Calculated properties

Formula; Symmetry; Case; measured; Theory; Remark; Result
ordered Mg0.375Cd0.625; No. 156; +3% [1-100] uniaxial strain, lateral dimensions fixed; -; PBE; -; density of states within about 0.2 eV of the Fermi energy 0.357 states/eV per atom
LaGe2TaO6; No. 123; -; -; PBEsol; -; ΔHf -1.58 eV/atom
MoCu5 intermetallic; No. 167; -; -; r2SCAN+rVV10; -; density of states within about 0.4 eV of the Fermi energy 0.735 states/eV per atom
ordered SnSe1.5Te0.5; -; nanosheet, using the W2Se3Te cell parameters; -; PBEsol; -; density of states within about 0.2 eV of the Fermi energy 0.384 states/eV per atom
alpha-quartz SiO2; P3221; -; volume = 12.58 Å³/atom (diffraction); r2SCAN; -; cell volume per atom 12.7 Å³ per atom
NiGa2Se4; I-42m; -; -; PET-OMat-S (machine-learned potential); -; "arithmetic mean of the Voigt and Reuss shear moduli 14.77 GPa; Young's modulus (Voigt–Reuss–Hill average) 38.32 GPa; elastic stiffness coefficient c11 46.04 GPa; elastic stiffness coefficient c12 28.18 GPa; elastic stiffness coefficient c13 22.88 GPa; elastic stiffness coefficient c33 43.73 GPa"
MoVTe2Se2; No. 156; +0.5% isotropic strain within the (0001) plane; -; rev-vdW-DF2; -; "density of states within about 0.2 eV of the Fermi energy 0.296 states/eV per atom; spin polarization near the Fermi level -39.24 %; max. atomic spin moment ms 0.784 μ_B; energy difference ΔE with respect to the unstrained lattice 0.586 meV atom⁻¹; mean in-plane normal stress in the tension-positive convention 0.782 GPa"
Ca2AlTaO6; P4/mmm; -; -; PBEsol; -; cell volume per atom 11.5 Å³ per atom
tin platinum sulfide (Sn3PtS8); No. 164; -; -; HSEsol; -; calculated direct band gap 2.014 eV
ZrNbN2; Imma; +0.5% uniaxial strain along [100]; -; r2SCAN; -; "density of states within about 0.4 eV of the Fermi energy 0.386 states/eV per atom; energy difference ΔE with respect to the unstrained lattice 0.279 meV atom⁻¹; uniaxial stress σ (positive in tension) 1.750 GPa"
calcium iron oxide (Ca3Fe2O5); No. 71; -; -; PBE+U; -; ΔHf -2.53 eV/atom
anti-Ruddlesden-Popper Ca4P2O; -; +1.5% isotropic strain within the (110) plane; -; PBE; -; calculated E_gap 1.24 eV
SrNbSbS6; No. 149; -; -; LDA; -; ΔHf -0.91 eV/atom
SrMn2ZrO6; P4/mmm; at 12 GPa; -; PBEsol; -; "density of states within about 0.2 eV of the Fermi energy 0.365 states/eV per atom; spin polarization near the Fermi level -54.49 %; max. atomic spin moment ms 2.051 μ_B"
niobium tungsten oxide (NbWO4); No. 65; -0.8% isotropic strain within the (100) plane; -; PBE; -; "density of states within about 0.2 eV of the Fermi energy 0.493 states/eV per atom; energy difference ΔE with respect to the unstrained lattice 2.620 meV atom⁻¹; mean in-plane normal stress in the tension-positive convention -5.053 GPa"
half-Heusler TiCoSb; F-43m; at 6 GPa; -; r2SCAN; -; lowest optical phonon frequency at Γ (imaginary shown as negative) 251.7 cm^-1
ZnGe2HfO5; No. 156; -; -; rVV10; without LO-TO splitting; highest phonon wavenumber at q = 0 (without LO–TO splitting) 542 cm^-1
In2GaAlO6; Cm; +1% biaxial strain in the (001) plane; -; LAK; -; calculated E_gap 2.27 eV
AuO4I; I-42m; -; -; revPBE+D3(BJ); -; cell volume per atom 16.6 Å³ per atom
Heusler Co2MnGa; No. 225; -; -; r2SCAN; -; compression modulus 186 GPa
Al2NP; No. 156; -; -; PET-OMat-S (machine-learned potential); -; ΔHf -0.74 eV/atom
barium hafnium titanium oxide (Ba3HfTi2O9); No. 123; uniaxial [001] strain of +1%; -; MACE-MPA-0 (machine-learned potential); -; "energy difference ΔE with respect to the unstrained lattice 0.981 meV atom⁻¹; uniaxial stress σ (positive in tension) 2.260 GPa"
K2SbNbO6; No. 6; -; -; r2SCAN; -; conduction-band effective mass 0.27 m_e
gamma-triphosphorus pentanitride; -; at a pressure of 2 GPa; P3N5 (Imm2) at ambient pressure: volume = 9.25 Å³/atom (diffraction); PET-OMat-S (machine-learned potential); -; cell volume per atom 9.5 Å³ per atom